## Ba2NiTiO5 (P63/mmc)
HSE06 results
computed minimum direct band gap: 1.96 eV

## Br2CsH (Cmce)
HSE06 results
computed minimum direct band gap: 5.85 eV

## BiSF (P4/nmm)
HSE06 results
computed minimum direct band gap: 2.25 eV

## BaLa2O4 (Fd-3m)
HSE06 results
computed minimum direct band gap: 4.84 eV

## CaCdClP (P-3m1)
HSE06 results
computed minimum direct band gap: 2.41 eV

## Li4SrN2 (I41/amd)
HSE06 results
computed minimum direct band gap: 2.11 eV

## LiNbCl6 (R-3)
r²SCAN+rVV10 results
computed minimum direct band gap: 2.46 eV

## I4PbSn (P2/m)
HSE06 results
computed minimum direct band gap: 2.53 eV
computed energy gap including spin-orbit interaction: 1.96 eV

## BeI4KNa (Pnma)
HSE06 results
computed minimum direct band gap: 5.10 eV
computed energy gap including spin-orbit interaction: 4.75 eV

## Ba2P2Zn (Ibam)
HSE06 results
computed minimum direct band gap: 1.42 eV

## I-Cu2WS4 (I-42m)
HSE06 results
computed minimum direct band gap: 2.71 eV

## Bi2ClF (C2/m)
HSE06 results
computed minimum direct band gap: 0.82 eV

## Ba2PtS3 (Immm)
HSE06 results
computed minimum direct band gap: 0.46 eV

## CrKO6Sb (P21/m)
HSE06 results
computed minimum direct band gap: 3.84 eV

## hexagonal BrHg2N
HSE06 results
computed minimum direct band gap: 2.47 eV

## tetragonal Ba2O6TaY
r²SCAN results
computed minimum direct band gap: 4.09 eV
measured: Ba2O6TaY (Fm-3m): band gap 4.6 eV (powder, diffuse reflectance)